* MnP-type NiSi in Pnma, +1.2% uniaxial strain along [001]: DFT (PBE) (remark: without LO-TO splitting) highest phonon wavenumber at q = 0 (without LO–TO splitting) 399 cm^-1; vs measured: NiSi (Pnma): highest zone-centre phonon = 398 cm⁻¹ (film, Raman scattering at room temperature)
* Rb2PdC2 in P-3m1, trigonal, constrained to the K2PdC2 lattice: DFT-LDA (remark: without LO-TO splitting) highest phonon wavenumber at q = 0 (without LO–TO splitting) 1888 cm^-1